First-principles data

## Ca4OS3 [Pmn21]
HSE06 results
computed least direct gap: 3.90 eV

## 8H-ZnS
HSE06 results
computed least direct gap: 3.39 eV
experimental value: band gap = 3.83 eV (8H)

## trigonal Bi2Ba3TeO9 [P-3c1]
HSE06 results
computed least direct gap: 3.26 eV
computed band gap with spin-orbit coupling: 2.22 eV

## orthorhombic Ag2SiO3 [P2_12_12_1]
HSE06 results
computed least direct gap: 2.03 eV

## wurtzite AlN [P6_3mc]
HSE06 results
computed least direct gap: 5.60 eV
experimental value: band gap = 6.2 eV (wurtzite, 298 K)

## α-VBiPbO5
HSE06 results
computed least direct gap: 4.06 eV
computed band gap with spin-orbit coupling: 3.82 eV

## CaO [Pm-3m]
HSE06 results
computed least direct gap: 4.82 eV
experimental value: CaO (Fm-3m): smallest direct gap = 7.08 eV (assigned to Γ though others put the least direct gap at X, at an unstated temperature)

## anti-Ruddlesden–Popper Ca4As2O [I4/mmm]
HSE06 results
computed least direct gap: 2.20 eV
computed band gap with spin-orbit coupling: 1.86 eV

## chalcopyrite-ordered Ga2SbAs
HSE06 results
computed least direct gap: 1.07 eV
experimental value: GaAs0.5Sb0.5 (alloy, F-43m): band gap = 0.81 eV

## orthorhombic Ta2Bi2CaO9
HSE06 results
computed least direct gap: 4.30 eV
computed band gap with spin-orbit coupling: 4.04 eV

## tetragonal Cd4TeS3 [I-42m]
HSE06 results
computed least direct gap: 1.78 eV
computed band gap with spin-orbit coupling: 1.65 eV

## monoclinic AgInSe2O8 [C2/m]
r2SCAN results
computed least direct gap: 1.67 eV

## β-GaO2H [Pmn2_1]
HSE06 results
computed least direct gap: 5.21 eV
computed band gap with spin-orbit coupling: 5.21 eV
experimental value: GaO2H (Pnma): band gap = 5.27 eV (film); GaO2H (α, Pnma): optical gap = 5.27 eV (direct allowed transition, sol-gel dip-coated film on quartz, UV-VIS absorption)

## GaGeO3 [P-31m]
HSE06 results
computed least direct gap: 4.03 eV
computed band gap with spin-orbit coupling: 3.93 eV

## monoclinic Ba2Cu2O3 (barium copper oxide) [C2/m]
HSE06 results
computed least direct gap: 3.63 eV

## orthorhombic MgZnS2 (magnesium zinc sulfide) [Pna2_1]
HSE06 results
computed least direct gap: 4.03 eV

## spinel In2ZnO4
HSE06 results
computed least direct gap: 2.97 eV
computed band gap with spin-orbit coupling: 2.95 eV

## orthorhombic Cd4TeSe3 [Pmm2]
HSE06 results
computed least direct gap: 1.28 eV
computed band gap with spin-orbit coupling: 1.14 eV

## Mg2PN3 [Cmc21]
HSE06 results
computed least direct gap: 5.78 eV

## monoclinic Ba3Sn2S7 (barium tin sulfide) [P2_1/c]
HSE06 results
computed least direct gap: 3.33 eV
computed band gap with spin-orbit coupling: 3.31 eV